Simulation summary

Formula; Symmetry; Theory; Remark; Theoretical smallest direct gap [eV]; observed
ScTaCo2Sb2; I-42d; hybrid DFT (HSE06); -; 1.54; -
LiLu2BiO6; P2_1/c; DFT (r2SCAN); -; 2.55; -
epsilon-indium(II) selenide; -; hybrid DFT (HSE06); -; 1.15; band gap = 1.31 eV (4 K, near-band-edge photoluminescence peak)
Dy2Hf2O7 pyrochlore; -; hybrid DFT (HSE06); 4f levels left out; 4.68; -